Simulation summary

When LiGaSTe (Cc) is calculated with MACE-MPA-0+D3(BJ) (machine-learned potential), the volume is 23.8 Å³ per atom.

We ran optB88-vdW on A15 Ti₃Ir and found that its volume is 15.7 Å³ per atom. In the lab, it shows a volume of 15.71 Å³/atom (diffraction).

When silicon monotelluride (SiTe) (Cmc2₁) ((010)-plane biaxial strain: -1%) is calculated with rev-vdW-DF2 (remark: without LO-TO splitting), the highest phonon wavenumber at q = 0 (without LO–TO splitting) is 504 cm^-1.

When HfSi2GeO8 (Cmm2) (at 1.5 GPa) is calculated with SCAN, the calculated energy gap is 3.36 eV.

We ran PET-MAD-S 1.6 (machine-learned potential) on CuGaGe (copper gallium germanide) (P4/nmm) and found that its second-order elastic constant C44 is 34.22 GPa, its Poisson's ratio from the Hill-averaged bulk and shear moduli is 0.342, its speed of sound (longitudinal, polycrystalline) is 4.321 km s⁻¹, its polycrystalline transverse sound velocity is 2.116 km s⁻¹ and its elastic Debye temperature θD is 278.4 K.

We ran rSCAN on MgTi₂Rh₃ intermetallic (P4/mmm) and found that its mean density of states in a window of roughly ±0.2 eV centred on EF is 0.711 states/eV per atom.

When Ba₂PtO₄ (barium platinum oxide) (Cmmm) is calculated with PBEsol, the volume is 19.1 Å³ per atom.

When InNbS₄ (indium niobium sulfide) (P2/c) is calculated with r2SCAN+D3(BJ)-ATM (remark: doubtful), the electron effective mass m* is 0.49 m₀.

When fcc palladium ((110)-plane biaxial strain: +1.6%) is calculated with HSE06, the mean density of states in a window of roughly ±0.2 eV centred on EF is 1.444 states/eV per atom, the avg. Fermi velocity vF is 3.899 10⁵ m/s, the energy relative to the unstrained structure is 3.600 meV atom⁻¹ and the average of the two in-plane principal stresses (tension taken as positive) is 2.433 GPa.

When Al4 As2 Bi3 Ga1 (I-4m2) (constrained to the GaAl₄As₂Sb₃ lattice) is calculated with PBE0, the calculated minimum direct band gap is 1.556 eV.

We ran PBEsol on Cd1 Ga2 Se3 Te1 (P1) and found that its hole eff. mass (directional harmonic avg.) is 0.245 m₀, its Voigt–Reuss–Hill shear modulus is 19.22 GPa, its E_VRH is 48.72 GPa, its Poisson's ratio from the Hill-averaged bulk and shear moduli is 0.267, its speed of sound (longitudinal, polycrystalline) is 3.333 km s⁻¹ and its polycrystalline transverse sound velocity is 1.878 km s⁻¹.

We ran HSE06 on CsZnTlF₄ (cesium zinc thallium fluoride) (I4mm) and found that its min. optical phonon freq. at Γ (imag. as negative) is 27.99 cm^-1.

We ran r2SCAN on BaGa₄Si₃ (barium gallium silicide) (P4/mmm) and found that its volume is 20.4 Å³ per atom.

When TaTiV₂N₄ (tantalum titanium vanadium nitride) (Pmm2) is calculated with PBEsol (remark: without LO-TO splitting), the highest phonon wavenumber at q = 0 (without LO–TO splitting) is 700 cm^-1.

When Au5Sn (R32) (at 20 GPa) is calculated with vdW-DF-cx, the mean density of states in a window of roughly ±0.2 eV centred on EF is 0.242 states/eV per atom.

When Ir3Ga2B (Pmm2) is calculated with PBEsol, the ΔEf is -0.34 eV/atom.

When Ba2 F1 N2 (C2/c) ((001)-plane biaxial strain: +1%) is calculated with HSE06 (remark: doubtful: a missing or small moment may come from starting with too little spin, or none), the mean density of states in a window of roughly ±0.2 eV centred on EF is 0.144 states/eV per atom.

When ScPdIn5 (P4/mmm) is calculated with LDA, the mean density of states in a window of roughly ±0.2 eV centred on EF is 0.389 states/eV per atom.

We ran HSE06 on CaYCuAl intermetallic (F-43m) and found that its calculated energy gap is 0.00 eV.

When Ag1 La1 O1 Se1 (P4/nmm) (-2% [001] uniaxial strain) is calculated with vdW-DF2 (remark: doubtful: the cell isn't fully relaxed), the volume is 22.0 Å³ per atom.

When ordered Sr₀.₅Ca₀.₅AuSn (P-3m1) is calculated with PBEsol, the min. optical phonon freq. at Γ (imag. as negative) is 35.27 cm^-1, the ρph(300 K) in the ab plane is 22.95 micro-ohm cm, the c-axis resistivity due to electron-phonon scattering at room temperature is 33.87 micro-ohm cm, the EPC constant λ is 0.315 and the mean free path le of conduction electrons at room temperature is 10.50 nm.

When rubidium dibromoiodate (RbIBr₂) (R-3m) (constrained to the CsIBr₂ lattice) is calculated with PBEsol+D4 (remark: without LO-TO splitting), the highest phonon wavenumber at q = 0 (without LO–TO splitting) is 169 cm^-1.

When Sr₂Au₃Ga intermetallic (Pmm2) is calculated with SCAN+rVV10, the mean density of states in a window of roughly ±0.4 eV centred on EF is 0.492 states/eV per atom.

We ran Stillinger-Weber (force field) on Cd3Zn2Te5 (Imm2) (remark: without LO-TO splitting) and found that its highest phonon wavenumber at q = 0 (without LO–TO splitting) is 267 cm^-1.

We ran HSE06+D3 on 2H-SnS2 (P-3m1) (+2.25% shear strain between [0001] and [11-20]) and found that its min. optical phonon freq. at Γ (imag. as negative) is 205.4 cm^-1.

We ran HSE06 on NbMoPd intermetallic (P4/nmm) ((001)-plane biaxial strain: -2%) and found that its volume is 15.8 Å³ per atom.

When As2 In3 P1 Te3 Zn3 (Cm) is calculated with PBEsol, the volume is 27.6 Å³ per atom.

We ran HSE06 on zinc orthosilicate (Zn₂SiO₄) (I-42m) and found that its calculated minimum direct band gap is 5.180 eV. In the lab, Zn2SiO4 (willemite, R-3) shows a band gap of 5.4 eV.

We ran HSE06+BSE on Ca1 O8 P2 Si1 (C2/m) and found that its exciton binding energy (lowest direct state) is 0.971 eV, its lowest optically allowed excitonic transition energy is 6.869 eV and its BSE refractive index at 589 nm is 1.704.

We ran WC on CaSc₃N (calcium scandium nitride) (Pm-3m) and found that its calculated energy gap is 0.00 eV.

We ran PET-OMat-S (machine-learned potential) on wurtzite beryllium monosulfide and found that its ΔEf is -1.08 eV/atom. Experimentally, BeS (F-43m) has a formation enthalpy of -56.1 kcal/mol, or -1.22 eV/atom (298 K).

We ran PET-MAD-S 1.6 (machine-learned potential) on Ta3Te4 (P63/m) and found that its volume is 25.9 Å³ per atom.